Simulation summary

| Compound | Space group | System | Theory | Remark | Result | experiment |
|---|---|---|---|---|---|---|
| monoclinic As1 Au2 Cs3 K1 P1 | Pm | biaxial ε$_{∥}$ = -1%, (001) plane | DFT (PBEsol) | - | min. optical phonon freq. at Γ (imag. as negative) 38.78 cm-1 | - |
| tetragonal InAl$_{2}$N$_{3}$ (indium aluminum nitride) | I-4m2 | - | PET-OMat-S (machine-learned potential) | - | min. optical phonon freq. at Γ (imag. as negative) 157.4 cm-1; average lattice thermal conductivity at room temperature 82.08 W/m·K; lattice thermal conductivity κ$_{⊥}$ (normal to c) at room temperature 99.67 W/m·K; Tr(κ$_{L}$)/3 at room temperature with zero isotopic mass variance 82.57 W/m·K | - |
| rhombohedral Ag8 F6 S1 | R-3 | biaxial ε$_{∥}$ = +0.5%, (10-10) plane | r2SCAN meta-GGA | - | min. optical phonon freq. at Γ (imag. as negative) 26.63 cm-1 | - |
| rhombohedral NaScIn$_{2}$Cl$_{6}$ (sodium scandium indium chloride) | R3 | - | DFT (PBEsol) | - | volume per atom 26.7 Å³ per atom | - |
| rhombohedral In$_{6}$AlAs$_{7}$ (indium aluminum arsenide) | R3m | - | DFT (PBEsol) | - | min. optical phonon freq. at Γ (imag. as negative) 25.02 cm-1; average lattice thermal conductivity at room temperature 14.65 W/m·K; lattice thermal conductivity κ$_{⊥}$ (normal to c) at room temperature 16.04 W/m·K; c-axis κ$_{lat}$ at room temperature 11.88 W/m·K; Tr(κ$_{L}$)/3 at room temperature with zero isotopic mass variance 14.67 W/m·K | - |
| monoclinic In2 Li2 S3 Se1 | C2 | - | HSE06 hybrid DFT | - | computed electronic band gap 3.05 eV | - |
| tetragonal intermetallic LaCo$_{2}$Ag | P4/mmm | - | DFT (PBEsol) | - | elastic tensor component C$_{12}$ 87.12 GPa; elastic tensor component C$_{13}$ 85.66 GPa; elastic tensor component C$_{33}$ 127.3 GPa; elastic tensor component C$_{44}$ 49.14 GPa; largest on-site spin moment 0.797 Bohr magnetons; Hill-averaged Poisson ratio 0.330 | - |
| Be2Cd3SSe4 | Imm2 | - | DFT (PBEsol) | - | volume per atom 22.4 Å³ per atom | - |
| rhombohedral intermetallic NiPt | R-3m | biaxial ε$_{∥}$ = +2.25%, (10-10) plane | PBEsol+SOC | - | density of states N(E) averaged over approximately E$_{F}$ ± 0.2 eV 1.576 states/eV per atom; largest on-site spin moment 0.760 Bohr magnetons; maximum on-site orbital magnetic moment (absolute value) 0.068 Bohr magnetons | unstrained Ni0.5Pt0.5 (alloy, Fm-3m): ordered moment = 0.28 μB (for Ni, magnetic diffuse neutron scattering) |
| Mg3ZnSi2O8 | Cm | - | r2SCAN+D4 | doubtful: the cell and its end members may not have kept one structure | energy of mixing ΔE$_{mix}$ (reference states: Mg$_{2}$SiO$_{4}$ and Zn$_{2}$SiO$_{4}$, both in space group Cmc21) 0.672 meV/atom | - |
| MgCdZn3Te5 | Imm2 | - | r2SCAN meta-GGA | - | min. optical phonon freq. at Γ (imag. as negative) 32.63 cm-1; average lattice thermal conductivity at room temperature 6.146 W/m·K; Tr(κ$_{L}$)/3 at room temperature with zero isotopic mass variance 6.326 W/m·K | - |
| cubic intermetallic NbRhCu$_{4}$ | F-43m | - | DFT (PBEsol) | - | volume per atom 12.5 Å³ per atom | - |
| orthorhombic ZrMoS$_{4}$ (zirconium molybdenum sulfide) | Pmmn | - | HSE06+D3(BJ) | - | min. optical phonon freq. at Γ (imag. as negative) 33.35 cm-1 | - |
| cubic intermetallic Re$_{2}$CoGa | F-43m | - | MS2 | - | computed electronic band gap 0.00 eV | - |
| rhombohedral CoCr$_{2}$SnO$_{6}$ (cobalt chromium tin oxide) | R3 | - | r2SCAN+rVV10 | - | magnetic moment per atom 0.30 Bohr magnetons per atom | - |
| tetragonal ordered Cd$_{0.5}$Zn$_{0.5}$Se | P-4m2 | biaxial ε$_{∥}$ = -2%, (001) plane | PBEsol on HSE06 bands + spin-orbit coupling | - | directionally averaged electron mobility at room temperature 751.4 cm²/(V s); electron mobility μ$_{n}$ (avg. in strained plane, T = 300 K) 751.5 cm²/(V s); μ$_{e}$ at room temperature (⊥ strained plane) 751.1 cm²/(V s); orientation-averaged mobility of holes at room temperature 89.01 cm²/(V s); mean in-plane hole mobility at room temperature (plane of strain) 101.5 cm²/(V s); out-of-plane hole mobility at room temperature (normal to the strain plane) 63.96 cm²/(V s) | - |
| Zn6S3SeTe2 | P3m1 | - | HSE06 hybrid DFT | - | volume per atom 23.4 Å³ per atom | - |
| rhombohedral intermetallic Ag$_{5}$Sn | R32 | - | AM05 | - | volume per atom 17.6 Å³ per atom | - |
| MgZnGeS4 | I-4 | +2.4% uniaxial strain along [110] | DFT (PBEsol) | - | min. optical phonon freq. at Γ (imag. as negative) 101.4 cm-1; average ε$_{∞}$ 5.785; zero-frequency electronic refractive index (directional average) 2.405 | - |
| monoclinic Cl4 Rb1 S1 Ta1 | C2 | - | rVV10 | doubtful | harmonic mean of the directional hole effective masses 3.260 m₀ | - |
| orthorhombic Bi1 In2 S6 Sb1 | Pmn2$_{1}$ | biaxial ε$_{∥}$ = +0.75%, (100) plane | HSE06 hybrid DFT | - | longest S–X distance (X = first-shell neighbor) 3.178 angstrom; ε$_{⊥}$ (normal to the (100) plane) -0.332 % | - |
| trigonal KNaHfF$_{6}$ (potassium sodium hafnium fluoride) | P312 | - | DFT (PBEsol) | - | min. optical phonon freq. at Γ (imag. as negative) 70.78 cm-1; average ε$_{∞}$ 1.917; zero-frequency electronic refractive index (directional average) 1.384; refractive index difference n$_{e}$ − n$_{o}$ -0.021 | - |
| CsRbK2MgAs2 | R3m | - | BLYP | - | harmonic mean of the directional hole effective masses 1.647 m₀ | - |
| tetragonal PtGe (platinum germanide) | P4/nmm | - | HSE06 hybrid DFT | - | volume per atom 15.8 Å³ per atom | PtGe (Pnma): volume = 16.14 Å³/atom (diffraction) |